Calculations on ScAlN2 (space group Pmmn) (+3% uniaxial strain along [100]) with DFT-PBEsol yield a volume of 10.0 Å³/atom.
Calculations on YNi4Sn (space group Cmmm) with WC yield a volume of 14.7 Å³/atom.
Calculations on Fr2CsH3 (space group I4/mmm, No. 139) with r2SCAN+D3(BJ)-ATM yield a volume of 33.0 Å³/atom.
With EAM (force field), we obtain for AgPt (space group P4/nmm, No. 129) (4/4 SL) a volume of 15.9 Å³/atom.
Calculations on Cu2ZnSnSeTe3 (space group Cm) with DFT-HSE06 yield a volume of 27.5 Å³/atom.
With DFT-PBEsol, we obtain for PbTi2O5 (space group Pmmn, No. 59) (at p = 4.5 GPa) a volume of 11.5 Å³/atom.
With DFT-r2SCAN, we obtain for AlB2N3 (space group I-4m2, No. 119) (at p = 12 GPa) a volume of 7.0 Å³/atom.
Experiment gives Sb2Se2Te (R3m) a volume of 28.79 Å³/atom (diffraction). With r2SCAN+rVV10, we obtain for Sb2Se2Te (space group R-3m, No. 166) a volume of 28.9 Å³/atom.
Calculations on Cs2AgAuTe2 (space group P-6m2, No. 187) with PET-OMat-S+D3(BJ) (machine-learned potential) yield a volume of 36.5 Å³/atom.
Calculations on Mn2RuC6N6 (space group P-31m, No. 162) with DFT-r2SCAN (remark: not the ground state) yield a volume of 14.2 Å³/atom.
With DFT-HSE06, we obtain for W3Mo (space group Fm-3m, No. 225) a volume of 15.7 Å³/atom.
In the lab, AlAs (F-43m) at ambient pressure shows a volume of 22.67 Å³/atom (diffraction). With HSE03, we obtain for wurtzite aluminium arsenide (space group P6_3mc, No. 186) (at p = 4 GPa) a volume of 21.8 Å³/atom.
Calculations on CsYIn2Br5Cl (space group P1, No. 1) with HISS yield a volume of 41.1 Å³/atom.
With DFT-HSE06, we obtain for SbTeS (space group P-1, No. 2) (remark: doubtful: the cell's symmetry or starting geometry may have kept it from a lower structure) a volume of 30.0 Å³/atom.
Calculations on Ru2Pt (space group P6_3/mmc, No. 194) with vdW-DF-cx yield a volume of 14.0 Å³/atom.
Calculations on BaLa2SnO6 (space group R3) (-1.5% uniaxial strain along [0001]) with r2SCAN+SOC yield a volume of 16.8 Å³/atom.